TaNbWMo3 (Pm); DFT-HSE06; calculated band gap: 0.0 eV
Ti$_{3}$HfC$_{2}$As$_{2}$ (#156); HSEsol+SOC; calculated band gap: 0.0 eV
GaNaCs$_{2}$F$_{6}$ (#225); DFT (LDA); calculated band gap: 6.0 eV
LaScNi2Al2 (P-3m1); SOGGA; calculated band gap: 0.0 eV
rhombohedral TaBiBa$_{2}$O$_{6}$; r2SCAN+D3(BJ)-ATM; calculated band gap: 2.9 eV [lab value: TaBiBa2O6 (R-3): band gap 3.2 eV (film, 40 nm, optical absorption)]
Bi$_{2}$Se$_{2}$BrCl (#6); HSE06+D3(BJ); calculated band gap: 1.7 eV
Se2S (C2), +1.2% biaxial strain in the (010) plane; PBEsol+D3; calculated band gap: 1.1 eV
ZrW$_{2}$HfSi$_{4}$ (#6); DFT-PBEsol; calculated band gap: 0.0 eV